First-principles data

| Compound | Symmetry | System | Functional | Remark | Result | measured |
|---|---|---|---|---|---|---|
| In2AlP3 | P3m1 | neutral P vacancy (next to 3 Al and 1 In), 24-atom cell | HSE06 | doubtful | net spin moment of the cell 0.500 μB; largest spin moment on one atom 0.034 μB | - |
| L12 Cu3Al | Pm-3m, No. 221 | (111) surface plane, 8.5 Å thick film | PBEsol | - | work function 4.75 eV | - |
| Sn2Mn3Ta3 | P-6m2, No. 187 | - | PET-OMat-S (machine-learned potential) | - | volume 17.4 Å³ per atom | - |
| Ni2CoFe3 | C2/m, No. 12 | - | SevenNet-0 (machine-learned potential) | - | shear modulus (Hill average) 48.77 GPa; Young's modulus (Hill average) 130.9 GPa; Poisson's ratio (Hill average) 0.342; longitudinal speed of sound in a polycrystal 4.911 km/s; transverse speed of sound in a polycrystal 2.409 km/s; elastic Debye temperature 358.7 K | - |
| AlGa4P5 | Imm2, No. 44 | substitutional C on the P site (next to 4 Ga), 10% C-doped | r²SCAN | - | lattice constant a 3.798 Å; lattice constant b 18.99 Å; lattice constant c 5.368 Å; mean distance from the doped site to its 4 nearest neighbours 2.020 Å; change in volume per atom -4.744 % | - |
| zinc-blende gallium bismuthide | - | - | r²SCAN | - | density of states within about 0.4 eV of the Fermi level 0.078 states/eV per atom | - |
| cubic perovskite calcium stannate | - | - | r²SCAN | - | volume 13.0 Å³ per atom | volume = 10.97 Å³/atom (diffraction) |
| cubic gallium nitride | - | (110) surface plane, 9.6 Å thick film | PBE | - | ionization energy 5.77 eV | GaN (P63mc): ionisation energy = 7.5 eV (p-type; sum of electron affinity and band gap) |
| Al2NiPt | P21, No. 4 | (100) surface plane, 14.2 Å thick film | r²SCAN | - | work function 4.49 eV | - |
| In3AlSb4 | P-43m, No. 215 | - | PBEsol | - | volume 33.2 Å³ per atom | - |
| Bi5SbSe4Te5 | P3m1, No. 156 | - | optB88-vdW | - | formation energy -0.30 eV per atom | - |
| ZnMg2Si2 | P2/c, No. 13 | (001) surface plane, 6.7 Å thick film | PBE | doubtful: it includes the strain energy of another functional's geometry | surface energy 0.82 J/m² | - |